Computed values

formula & symmetry & functional & cell volume per atom [A^3/atom] & expt. \\
\hline
SrB2O3F2 & P21/c & DFT (r2SCAN) & 9.9 & - \\
intermetallic MgNi & Cmcm & DFT (r2SCAN) & 14.4 & - \\
magnesium nickel zinc germanide (MgNi8Zn11Ge4) & Imm2 & r2SCAN+rVV10 & 13.0 & - \\
kyanite (Al2SiO5) & P-1 & DFT (r2SCAN) & 9.2 & volume 9.17 Å³/atom (diffraction) \\
lutetium oxide (Lu8O11) & P-1 & DFT (r2SCAN) & 14.6 & - \\
Cs3Ga13As10 & Pm-3 & r2SCAN+rVV10 & 24.2 & - \\
rubidium strontium bismuth fluoride (RbSrBiF6) & Cm & r2SCAN+U & 17.1 & - \\
strontium zinc oxide & I-42d & hybrid DFT (HSE06) & 14.5 & SrZnO2 (Pnma): volume 13.90 Å³/atom (diffraction) \\